Calculated properties

Compound & Symmetry & Method & Remark & Result & experiment \\
\hline
NaLuMnSc2F12 & #1 & DFT (r2SCAN) & - & theoretical bandgap 4.40 eV & - \\
LiFePO4 & Pnma & r2SCAN+U & - & volume 10.4 Å³/atom & volume 10.41 Å³/atom (293 K, diffraction) \\
Eu(OH)Cl & #186 & DFT (PBE) & - & formation energy from the elements -2.05 eV atom⁻¹ & - \\
MgMn3NCl5 & #11 & r2SCAN+U+rVV10 & - & max. atomic moment 4.31 μ_B; μ_0M_s 0.00 T; energy of the lowest non-ferromagnetic order relative to the ferromagnetic state -148 meV per magnetic atom & - \\
RbBaBr3 & #62 & r2SCAN+rVV10 & - & formation energy from the elements -2.26 eV atom⁻¹ & - \\
Au3In3Sn4Bi2 & P3m1 & DFT (r2SCAN) & - & volume 26.6 Å³/atom & - \\
NaCrTc2O6 & #8 & hybrid DFT (HSE06) & - & formation energy from the elements -1.79 eV atom⁻¹ & - \\
Ta3MoS8 & #160 & r2SCAN+rVV10 & - & formation energy from the elements -1.15 eV atom⁻¹ & - \\
FeNiAl2 & #47 & DFT (r2SCAN) & - & mass density 5.74 g/cc; atomization energy per atom 4.57 eV atom⁻¹; Fermi-level density of states 0.374 per eV per atom & - \\
Mn3PtBe & #160 & DFT (r2SCAN) & - & net magnetic moment μ 0.70 μB per atom & - \\
SrSn2P2 & #166 & r2SCAN+rVV10 & - & mass density 4.99 g/cc; energy relative to competing phases -35 meV per atom; atomization energy per atom 3.82 eV atom⁻¹ & - \\
LiTa3B6 & #2 & DFT (PBE) & - & volume 9.9 Å³/atom & - \\
Cs2ThF6 & #225 & hybrid DFT (HSE06) & - & net magnetic moment μ 0.00 μB per atom & - \\
CuBeAs & F-43m & DFT (r2SCAN) & - & mass density 5.74 g/cc; energy relative to competing phases 182 meV per atom; atomization energy per atom 3.50 eV atom⁻¹ & - \\
KTl2InF6 & #14 & hybrid DFT (HSE06) & - & theoretical bandgap 5.45 eV & - \\
corundum-type Mg4Nb2O9 & - & r2SCANh & - & formation energy from the elements -3.02 eV atom⁻¹ & formation enthalpy -4424 kJ/mol, or -3.057 eV/atom (powder, DSC heat of reaction of MgO with Nb2O5) \\
UTiTe3 & #63 & DFT (PBE) & - & volume 27.9 Å³/atom & - \\
CsAgSiCl6 & #2 & DFT (r2SCAN) & - & mass density 2.95 g/cc; energy relative to competing phases 19 meV per atom; atomization energy per atom 3.22 eV atom⁻¹ & - \\
ordered NiTeBr0.5Cl0.5 & #25 & r2SCAN+rVV10 & - & net magnetic moment μ 0.00 μB per atom & - \\
LiMn6Ga2Sn4 & #191 & DFT (r2SCAN) & - & volume 17.8 Å³/atom & - \\
Na3SmBr6 & #148 & r2SCAN+rVV10 & 4f moments left out & net magnetic moment μ 0.00 μB per atom & - \\
La2ZnFeO6 & #14 & r2SCAN+U & - & mass density 6.80 g/cc; energy relative to competing phases 20 meV per atom; Fermi-level density of states 0.09 per eV per atom & - \\
Rb3Cu2Ti2Cl13 & #25 & r2SCAN+rVV10 & - & formation energy from the elements -1.82 eV atom⁻¹ & - \\
ordered In0.5Ga0.5S & #31 & DFT (r2SCAN) & - & net magnetic moment μ 0.00 μB per atom & - \\
LiAlTe2 & I-42d & r2SCAN with spin-orbit coupling & - & r2SCAN spin splitting at the conduction band minimum 0.000 meV; Rashba parameter at the conduction band minimum (r2SCAN) 0.00 eV Å; r2SCAN VBM valley splitting 0.000 meV & - \\
Ta11W3Pt2S2 & P4mm & r2SCAN+rVV10 & - & volume 16.9 Å³/atom & - \\
BeV2O4 & #62 & DFT (r2SCAN) & the magnetic order is undecided & max. atomic moment 1.56 μ_B; μ_0M_s 0.71 T; energy of the lowest non-ferromagnetic order relative to the ferromagnetic state 1 meV per magnetic atom & - \\
Ta3PdH3 & #123 & DFT (PBE) & - & mass density 14.40 g/cc; energy relative to competing phases 54 meV per atom; atomization energy per atom 5.14 eV atom⁻¹; Fermi-level density of states 0.32 per eV per atom & - \\
S2O3Cl3 & #2 & r2SCAN+D4 & - & volume 20.6 Å³/atom & - \\
K5Cu2Cl8 & #71 & r2SCAN+rVV10 & - & volume 29.7 Å³/atom & - \\
Lu2Sn2O7 & #227 & DFT (r2SCAN) & - & volume 12.4 Å³/atom & - \\
orthorhombic LaFeO3 & #62 & r2SCAN+rVV10 & - & volume 12.0 Å³/atom & volume 12.11 Å³/atom (diffraction) \\